| Formula | Symmetry | System | Functional | Result | experiment |
|---|---|---|---|---|---|
| ZnLiSbO₄ | Imma | - | TASK | calculated excess of the least direct gap over the band gap in TASK 0.06 eV | - |
| CsICl₂ | Pa-3 | - | hybrid DFT (HSE06) | calculated band gap 3.68 eV | - |
| Bi₂ZnMgBa | P3m1 | - | hybrid DFT (HSE06) | calculated band gap 0.00 eV | - |
| CuOs₂VTi₄ | P4/mmm | spin polarization neglected | DFT (r2SCAN) | density 9.79 g/cm³; cohesive energy 5.87 eV/atom; states at Fermi level 0.877 per eV per atom | - |
| BiYO₂I₂ | P4mm | - | r2SCAN+rVV10 | formation energy -2.07 eV per atom | - |
| CoAs₂O₆ | P-31m | - | r2SCAN+U | shear modulus 86 GPa; Young's modulus 221 GPa | - |
| phase A (Mg₇Si₂O₁₄H₆) | - | - | G0W0@r2SCAN, before the exciton | calculated band gap by G0W0, before the exciton 8.37 eV | - |
| Y3O4Cl | R-3m | - | r2SCAN+rVV10 | density 4.91 g/cm³; cohesive energy 6.95 eV/atom | - |
| BeIr₂EuSi | I4mm | - | DFT (PBE) | calculated band gap 0.00 eV | - |
| α-La₂S₃ | - | - | hybrid DFT (HSE06) | calculated band gap 1.73 eV | La2S3 (phase not stated): band gap = 2.8 eV |
| NaIO₃ | Cc | - | r2SCAN+rVV10 | formation energy -0.97 eV per atom | NaIO3 (Pnma): formation enthalpy = -481.8 kJ/mol, or -0.9987 eV/atom (298.15 K, National Bureau of Standards evaluation of thermochemical measurements) |
| VYLiO₄ | Pbcm | - | r2SCAN+U | calculated least direct gap 1.54 eV | - |